Calculated properties

When tetragonal Sc2GaAlN4 (space group P4/mmm) (+2.4% (001) biaxial strain) is calculated with HSE06 hybrid DFT, the lattice strain perpendicular to the (001) planes is -1.654 %.
We ran DFT (PBEsol) on NbTaAl6 (space group C2/m) and found that its electronic DOS in a window of about ±0.2 eV centered on the Fermi energy is 0.162 states/eV per atom, its G_VRH is 110.3 GPa, its E_VRH is 260.6 GPa, its VRH Poisson's ratio is 0.182, its polycrystalline longitudinal sound velocity is 6.995 km s⁻¹ and its transverse sound velocity vt of the polycrystalline aggregate is 4.363 km s⁻¹.
When rhombohedral In3B2AsSb4 (space group R3m) is calculated with PET-MAD-S 1.6 (machine-learned potential) (remark: without LO-TO splitting), the highest-frequency Γ mode without LO–TO splitting is 596 cm^-1.
When TiRuCoGa (space group F-43m) (at 2 GPa) is calculated with r2SCAN meta-GGA, the minimum optical phonon frequency ω_min at the Γ point (imaginary modes negative) is 231.7 cm^-1.
When monoclinic KCuH2 (space group C2/m) (+1% [001] uniaxial strain) is calculated with r2SCAN meta-GGA, the minimum optical phonon frequency ω_min at the Γ point (imaginary modes negative) is 63.53 cm^-1, the one-third of the trace of the high-frequency dielectric tensor is 4.078 and the static refractive index n(0) averaged over directions is 2.019.
We ran MACE-MPA-0 (machine-learned potential) on CaS2 (space group C2/c) and found that its minimum optical phonon frequency ω_min at the Γ point (imaginary modes negative) is 85.94 cm^-1.
When rhombohedral CoCuAl4 (space group R-3m) is calculated with HSE06 hybrid DFT, the second-order elastic constant C33 is 168.8 GPa, the second-order elastic constant C44 is 41.20 GPa, the VRH Poisson's ratio is 0.307, the polycrystalline longitudinal sound velocity is 6.407 km s⁻¹, the transverse sound velocity vt of the polycrystalline aggregate is 3.383 km s⁻¹ and the Debye temperature derived from elastic moduli is 453.0 K.
We ran DFT (PBEsol) on monoclinic Mg4GeSe2S3 (space group Cm) and found that its atomic volume is 19.0 Å^3/atom.
We ran DFT (PBEsol) on rhombohedral Na3LuF6 (space group R3) and found that its electron effective mass m* is 0.57 m_e.
When orthorhombic BeMg3Se2Te2 (space group Pmm2) is calculated with DFT-LDA, the theoretical band gap is 1.77 eV.
We ran DFT (PBEsol) on tetragonal RuIrGa2 (space group P4/mmm) and found that its polycrystalline longitudinal sound velocity is 5.353 km s⁻¹, its transverse sound velocity vt of the polycrystalline aggregate is 2.825 km s⁻¹ and its Debye temperature derived from elastic moduli is 394.6 K.
We ran HSE06+D3(BJ) on Ag4TeSe (space group P4mm) (remark: doubtful: it includes the strain energy of another functional's geometry) and found that its formation energy per atom is -0.01 eV/atom.
When Cu2Sb-type manganese aluminum germanide (+1% (110) biaxial strain) is calculated with MACE-MPA-0 (machine-learned potential), the atomic volume is 14.9 Å^3/atom. Experiment gives unstrained MnAlGe (P4/nmm) a volume of 15.15 Å³/atom (diffraction).
We ran PET-OMAD-S (machine-learned potential) on CdSn2Se2Te (space group P3m1) and found that its second-order elastic constant C44 is 18.78 GPa, its VRH Poisson's ratio is 0.406, its polycrystalline longitudinal sound velocity is 2.905 km s⁻¹, its transverse sound velocity vt of the polycrystalline aggregate is 1.157 km s⁻¹ and its Debye temperature derived from elastic moduli is 131.0 K.
We ran OFR2 on rhombohedral Au3In4 (space group R-3m) (remark: doubtful: it includes the strain energy of another functional's geometry) and found that its formation energy per atom is -0.20 eV/atom.
We ran r2SCAN meta-GGA on AgNaSn2Cl6 (space group R3) (remark: without LO-TO splitting) and found that its highest-frequency Γ mode without LO–TO splitting is 260 cm^-1.